First-principles data

Task: estimate the HSEsol result for CsSmCdSe₃ (Cmcm, no. 63).
Answer: volume per atom 32 A^3/atom
As measured, it has a volume of 31.66 Å³/atom (153 K, diffraction).

Q: What does r2SCAN meta-GGA give for γ-WO₃?
A: The volume per atom is 13 A^3/atom.
When it is measured, the volume is 13.22 Å³/atom (diffraction).